Calculated properties

Compound, Space group, Theory, Result, experiment
Pt2NiPdSi4, Pm, RPBE, density of states N(E) averaged over approximately EF ± 0.4 eV 0.297 states/eV per atom; alloy formation enthalpy from the Pm parent compounds PtNiSi2 and PtPdSi2 2.990 meV per atom, -
Mn3Sn, P6_3/mmc, vdW-DF2, density of states N(E) averaged over approximately EF ± 0.4 eV 1.021 states/eV per atom; spin polarization around the Fermi energy 22.17 %; highest spin moment of any atom 1.704 μ_B, "ordered moment = 3 μB (for Mn, by neutron diffraction)"